Calculated properties

revPBE predicts that InB₅As₆ (space group Amm2, no. 38) (remark: doubtful: it includes the strain energy of another functional's geometry) has a formation energy of 0.56 eV/atom.
MACE-MPA-0 (machine-learned potential) predicts that AlGa₃InSb₅ (space group Imm2, no. 44) (-1.2% biaxial strain in the (001) plane) has a volume of 30.6 Å³/atom.
PET-OMAD-S (machine-learned potential) gives In3Ga2AlP6 (space group Cm) (+1.5% biaxial strain in the (001) plane) a volume of 23.1 Å³/atom.
GFN1-xTB (tight binding) predicts that Mo₃WS₈ (space group P6̄m2, no. 187) (remark: doubtful: it relaxed to a cell whose proportions differ from the given one's by over 8%) has an elastic constant C13 of 12.26 GPa, an elastic constant C33 of 82.50 GPa, an elastic constant C44 of 7.84 GPa and a Poisson's ratio (Hill average) of 0.291.
GW (G0W0 from PBE) predicts that α-AlH₃ has a calculated band gap of 4.26 eV. In experiments on it, the optical gap is 3.72 eV (powder, UV-vis diffuse reflectance absorption edge).
GW (G0W0 from PBE) gives In₂SeS (space group P6̄m2, no. 187) a calculated smallest direct gap of 1.137 eV.
PBE gives PbCdTe₂ (space group P4̄m2, no. 115) (on the lattice of CdHgTe2) a hole mass (harmonic mean over directions) of 0.408 m_e.
PW91 predicts that WVCAs (space group R3m, no. 160) has a calculated band gap of 0.00 eV.
SevenNet-l3i5 (machine-learned potential) gives Ni₂Fe₂Mn (space group I4mm, no. 107) (+2% uniaxial strain along [001]) a volume of 10.7 Å³/atom.
LDA predicts that NbTaK₂O₆ (space group Fm3̄m, no. 225) (at 2.5 GPa) has a volume of 12.3 Å³/atom.
PBEsol gives Ti2NbTa2C5 (space group R3m) (-2% uniaxial strain along [1-100]) a density of states within about 0.2 eV of the Fermi level of 0.297 states/eV per atom, an energy relative to the unstrained cell of 6.762 meV/atom and a uniaxial stress, positive in tension of -10.34 GPa.
PBE predicts that CoMnLi₂P₂ (space group P4̄m2, no. 115) (+1% biaxial strain in the (001) plane) has a lattice constant a of 3.742 Å, a lattice constant c of 5.842 Å, a density of 3.851 g/cm³, a mean distance to the nearest neighbour of 2.355 Å, a shortest distance from Li to its first shell of neighbours of 2.610 Å and a longest distance from Li to its first shell of neighbours of 2.768 Å.
rev-vdW-DF2 gives GeSSe (space group P3m1, no. 156) a shear modulus (Hill average) of 19.43 GPa, a Young's modulus (Hill average) of 49.91 GPa, an elastic constant C11 of 116.0 GPa, an elastic constant C12 of 41.39 GPa, an elastic constant C13 of 20.23 GPa and an elastic constant C33 of 31.44 GPa.
PBE gives fluorite-type CoSi₂ (-1.5% biaxial strain in the (001) plane) a lowest optical phonon at the zone centre (negative if imaginary) of 311.3 cm⁻¹.
GLLB-SC gives AlY₂N₃ (space group P3̄m1, no. 164) (at 8 GPa) a mean electron effective mass of 0.34 m_e.
GW (G0W0 from PBE) predicts that AlN (space group F4̄3m, no. 216) (-1% uniaxial strain along [001]) has a calculated band gap of 4.55 eV. In experiments on unstrained AlN (zincblende, F-43m), the band gap is 5.34 eV.
MACE-MPA-0 (machine-learned potential) gives Pb₂ScKS₆ (space group Amm2, no. 38) a lowest optical phonon at the zone centre (negative if imaginary) of -41.88 cm⁻¹.
PBE+D3(BJ) gives trigonal Te (space group P3₁21, no. 152) a lattice constant a of 4.311 Å, a lattice constant c of 5.974 Å, a density of 6.612 g/cm³ and a mean distance to the nearest neighbour of 2.917 Å. When it is measured, a = 4.457, c = 5.929 Å (trigonal, 300 K) and the density is 6.24 g/cm³ (hexagonal-rhombohedral, metallic).
PBE predicts that CoRuB (space group Fmmm, no. 69) (on the lattice of FeCoB) has a calculated band gap of 0.00 eV.
LDA predicts that AlGaS₃ (space group R32, no. 155) has a mean electron effective mass of 0.44 m_e.
rVV10 gives TiPBr (space group P6̄m2, no. 187) (-0.75% biaxial strain in the (0001) plane) a lowest optical phonon at the zone centre (negative if imaginary) of 10.89 cm⁻¹.
PBE gives InNdBa₂ (space group Fm3̄m, no. 225) a net magnetic moment of 1.10 μB/atom.
MS2 predicts that YTaO4 (space group I-4m2) has a calculated smallest direct gap of 3.294 eV. When YTaO4 (C2/c) is measured, the band gap is 5.0 eV (transmittance).
LDA gives Cr₂FeS₄ (space group Fd3̄m, no. 227) a density of states within about 0.4 eV of the Fermi level of 0.654 states/eV per atom, a spin polarisation near the Fermi level of 67.54 % and a largest spin moment on one atom of 2.578 μB. As measured, Cr2FeS4 (Fd-3m) has an ordered moment of 4.2 μB (powder, for Fe, neutron diffraction).